DFT results

tetragonal Ge1 S4 Sb2 in I$\bar{4}$m2, tetragonal
functional: MACE-MPA-0 (machine-learned potential)
formation enthalpy: -0.14 eV/atom

trigonal Be2 I1 P1 in P3m1, trigonal
functional: LDA
average electron effective mass: 0.70 mₑ

tetragonal ordered Cd$_{0.5}$Zn$_{0.5}$Se in P$\bar{4}$m2, tetragonal
functional: r2SCAN
hole conductivity effective mass (directional harmonic mean): 0.255 mₑ

orthorhombic Hf2 Nb1 Si4 Zr1 in Pmmm, orthorhombic
functional: PBE
N(E) within ~0.2 eV of E$_F$: 0.493 states/eV per atom

orthorhombic ordered GaAs$_{0.2}$Sb$_{0.8}$ in Imm2, orthorhombic, uniaxial strain ε = +1.5% along [100]
functional: PBE
total energy per atom referenced to zero strain: 1.328 meV per atom
σ$_{uniaxial}$ (tensile > 0): 1.067 GPa

trigonal H6 K1 La1 Zn1 in P3m1, trigonal
functional: MACE-MPA-0 (machine-learned potential)
formation enthalpy: -0.32 eV/atom

tetragonal zirconium(IV) oxide, +2.4% equibiaxial strain in (001), other strain components zero
functional: GW (G0W0 from PBE)
computed smallest direct gap: 5.191 eV
experiment: ZrO2 (tetragonal, P42/nmc): smallest direct gap = 5.87 eV (film, nanostructure, 5 nm layers in Al2O3 nanolaminate, Al2O3 absorption subtracted, optical transmission and reflection)

tetragonal Pb1 Sn4 Te5 in I4/mmm, tetragonal
functional: PBE
formation enthalpy: -0.31 eV/atom

KNaCl2 in P-3m1, -0.75% biaxial strain in the (0001) plane
functional: PBE
hole conductivity effective mass (directional harmonic mean): 1.496 mₑ
total energy per atom referenced to zero strain: 0.597 meV per atom
average in-plane stress (tensile positive): -0.310 GPa

tetragonal ScTaO$_4$ (scandium orthotantalate) in P$\bar{4}$m2, tetragonal, P = 7.5 GPa
functional: LDA
unit-cell edge length a: 3.419 Å
cell length c: 4.992 Å
density: 8.249 g/cc
ΔV/V: -3.201 %

B20 CoSi in P213, +1% biaxial strain in the (001) plane, other dimensions held
functional: PBEsol
remark: without LO-TO splitting
highest phonon wavenumber at q = 0 (without LO–TO splitting): 428 cm⁻¹
experiment: unstrained CoSi (B20 cubic, P213): highest zone-centre phonon = 423.4 cm⁻¹ (single crystal, 40 K, inelastic neutron scattering)

rhombohedral Al1 Cd1 In1 O4 in R3m, rhombohedral
functional: r2SCAN
formation enthalpy: -2.12 eV/atom

trigonal Al1 Ge2 Sb1 Te5 in P3m1, trigonal, +2% equibiaxial strain in (0001)
functional: r2SCAN
remark: doubtful: the gap is so narrow that the bands may be crossed or inverted
computed smallest direct gap: 0.377 eV

Td-tungsten(IV) selenide
functional: PBE+D3(BJ)
density: 9.258 g/cc
mean NN distance: 2.548 Å
unit-cell edge length a: 3.288 Å
length of lattice vector b: 5.910 Å
cell length c: 12.62 Å
mean Se-site bond distance (CN = 3): 2.572 Å
experiment: WSe2 (P63/mmc): density = 9.32 g/cm³

SnGe2Si3N8 in C2, -1.6% biaxial strain in the (001) plane
functional: PBE
V/N: 11.1 Å3/atom

rhombohedral FePd (iron palladium) in R$\bar{3}$m, rhombohedral
functional: PBEsol
remark: doubtful: it includes the strain energy of another functional's geometry
formation enthalpy: 0.04 eV/atom